Computed values

compound; space group; system; method; remark; V/N [A^3/atom]; experiment
D022 titanium trialuminide; -; at 4.5 GPa; EAM (force field); doubtful: it relaxed to a cell whose proportions differ from the given one's by over 8%; 16.1; -
Mn3ZnN; Pm-3m; -; PBEsol; -; 10.4; volume = 11.88 Å³/atom (diffraction)
rhombohedral Hf₅Al₂C₃; R-3m, No. 166; -2.4% uniaxial strain along [11-20]; PET-OMAD-S (machine-learned potential); -; 15.3; -
monoclinic Ni₂PtPd; C2/m, No. 12; -; EAM (force field); -; 12.8; -
hexagonal strontium zirconium selenide; P6₃/mmc, No. 194; at 0.5 GPa; r2SCAN; -; 27.6; -
GaAlNP; Pmm2; -1% biaxial strain in the (001) plane; PBE; -; 15.4; -
CsLiH4SO5; Cm; +3% biaxial strain in the (001) plane; PET-OMat-S+D3(BJ) (machine-learned potential); -; 12.9; unstrained CsLiH4SO5 (Cm): volume = 12.84 Å³/atom (diffraction)
orthorhombic In₂GaPAs₂; Imm2, No. 44; -; PBE; -; 26.4; -
trigonal ordered Ge₀.₂₅Si₀.₇₅; P3m1, No. 156; -; GFN1-xTB (tight binding); -; 22.6; -
Li2HfMoO4; P-6m2; -; PBE; -; 10.0; -
trigonal GaB₂N₂As; P3m1, No. 156; at 10 GPa; PBE; -; 10.1; -
orthorhombic potassium plumbate; Cmcm, No. 63; -; PBEsol; -; 18.7; K2PbO3 (P63/mcm): volume = 15.87 Å³/atom (diffraction)